| crystal | space group | system | functional | remark | result | experimental value |
|---|---|---|---|---|---|---|
| Ru₂Co₂NiSi₁₀ | R3m, rhombohedral | ε_[0001] = +0.75%, uniaxial | SevenNet-0 (machine-learned potential) | - | strain energy per atom 0.203 meV per atom; uniaxial stress (tension positive) 0.636 GPa | - |
| SnC7 | P-43m | - | LDA | - | bulk modulus B 300 GPa | - |
| fluorite-type CoSi₂ | - | under biaxial strain of +1% in the (001) plane | SCAN | - | electronic density of states near the Fermi level (within about 0.2 eV) 0.326 states/eV per atom; Fermi-surface average of v_F 7.839 10⁵ m/s | - |
| Zn4InScO7 | P63/mmc | - | PBE | - | volume per atom 12.9 Å³ per atom | - |
| LiSbOS | R3m, rhombohedral | - | vdW-DF-C09 | - | hole effective mass m_h* harmonically averaged over directions 0.707 mₑ | - |
| C | R-3m | -1.6% biaxial strain in the (0001) plane | rev-vdW-DF2 | without LO-TO splitting | highest-frequency Γ mode without LO–TO splitting 1657 cm^-1 | unstrained C (diamond, Fd-3m): highest zone-centre phonon = 1332 cm⁻¹ (single crystal, T2g, Raman) |
| delta-WN | - | ε_[1-100] = +1%, uniaxial | PBE | - | lowest optical phonon frequency at Γ (imaginary shown as negative) 447.9 cm^-1 | - |
| WMo | Cmmm, orthorhombic | - | PBEsol | - | electronic density of states near the Fermi level (within about 0.2 eV) 0.547 states/eV per atom; Fermi-surface average of v_F 7.765 10⁵ m/s; shear modulus (VRH average) 141.3 GPa; isotropic Young's modulus in the Voigt–Reuss–Hill (VRH) scheme 367.0 GPa; E − E(CsCl-type) 5.44 meV per atom; Poisson's ratio ν_H in the Hill approximation 0.299 | - |
| CsCl-type RuZr | - | - | PET-OMAD-S (machine-learned potential) | - | volume per atom 16.8 Å³ per atom | volume = 17.21 Å³/atom (diffraction) |
| Sc3InAl2N6 | C2 | -3% uniaxial strain along [001], other dimensions held | PBEsol | - | hole effective mass m_h* harmonically averaged over directions 0.520 mₑ; strain energy per atom 13.91 meV per atom; uniaxial stress (tension positive) -14.23 GPa | - |
| Au₂CdGeSe₄ | I-42m, tetragonal | - | PBE | - | volume per atom 27.0 Å³ per atom | - |
| SiSn | Fm-3m | - | PBE | doubtful: it includes the strain energy of another functional's geometry | formation energy per atom 0.35 eV atom⁻¹ | - |
| PbSnTe₂ | R-3m, rhombohedral | - | PET-OMAD-S (machine-learned potential) | - | lowest optical phonon frequency at Γ (imaginary shown as negative) 35.54 cm^-1 | - |
| HfZrSi2O8 | P2 | - | LDA | doubtful: it includes the strain energy of another functional's geometry | formation energy per atom -3.36 eV atom⁻¹ | - |
| InGa₂Sb₃ | I-4m2, tetragonal | - | MACE-MPA-0 (machine-learned potential) | - | volume per atom 31.8 Å³ per atom | - |
| Tl₂MnF₄ | P4₁22, tetragonal | - | PBE+U | - | volume per atom 20.7 Å³ per atom | - |
| CdVN₂ | R-3m, rhombohedral | - | PBEsol | - | net magnetization 0.23 μB per atom | - |
| FeAgSnSb | Pmn2₁, orthorhombic | - | PBE | - | formation energy per atom 0.21 eV atom⁻¹ | - |
| SnCdO₂ | - | 2D form | PW91 | - | calculated minimum vertical band gap 2.471 eV | - |
| AsSbSeTe₂ | R3m, rhombohedral | - | GW (G₀W₀@PBE) | doubtful: the step to a band edge, which was taken from another method's bands, may not hold here | calculated minimum vertical band gap 0.272 eV | - |
| PtNiGeSi | Pm, monoclinic | at p = 7.5 GPa | PET-OMAD-S (machine-learned potential) | - | volume per atom 13.4 Å³ per atom | - |
| hexagonal close-packed Rh | - | - | LDA (VWN) | - | electronic density of states near the Fermi level (within about 0.2 eV) 1.586 states/eV per atom | - |
| CdMn₃Se₄ | P3m1, trigonal | under biaxial strain of +2.4% in the (0001) plane, other dimensions fixed | r²SCAN | - | largest on-site spin moment 4.509 μ_B | - |
| PdCuNiSn | Pmn2₁, orthorhombic | - | MACE-MPA-0 (machine-learned potential) | without LO-TO splitting | highest-frequency Γ mode without LO–TO splitting 203 cm^-1 | - |
| body-centered tetragonal Sn | I4/mmm, tetragonal | input structure in space group I4/mmm | GFN1-xTB (tight binding) | doubtful: it relaxed to a cell whose proportions differ from the given one's by over 8% | total energy relative to the beta-tin structure -495.4 meV per atom | - |
| TaSiC₂ | P3m1, trigonal | lattice parameters set to VSiC₂ values | PBEsol | - | mean NN distance 1.881 Å; ⟨d⟩ from the Ta site to its 4 NNs 1.991 Å | - |
| KMgYN2 | P-4m2 | - | PBEsol | - | hole effective mass m_h* harmonically averaged over directions 2.391 mₑ; shear modulus (VRH average) 17.85 GPa; isotropic Young's modulus in the Voigt–Reuss–Hill (VRH) scheme 46.78 GPa; elastic stiffness coefficient c11 102.2 GPa; elastic stiffness coefficient c12 62.28 GPa | - |
| spinel CdGa2O4 | Fd-3m | - | HSE06@PBE | doubtful: the k-points may have missed a band edge, or a crossing of bands | calculated bandgap energy 3.04 eV | band gap = 3.5 eV (powder, diffuse reflectance) |
| LaYRu₆Sn₄ | P6/mmm, hexagonal | - | PBE | - | calculated bandgap energy 0.00 eV | - |
| Pb₂ZrHfO₆ | P4/mmm, tetragonal | - | MACE-MPA-0 (machine-learned potential) | - | bulk modulus B 166 GPa | - |
| InGa3Se4 | Cm | -0.8% biaxial strain in the (100) plane | r2SCAN+D3(BJ) | - | hole effective mass m_h* harmonically averaged over directions 0.303 mₑ; strain energy per atom 1.212 meV per atom; average in-plane stress (σ_xx + σ_yy)/2 (tensile > 0) -0.904 GPa | - |
| NaAlTe₂ | I4/mcm, tetragonal | ε_[100] = +1.5%, uniaxial | SCAN | - | strain energy per atom -0.015 meV per atom; uniaxial stress (tension positive) -0.130 GPa | - |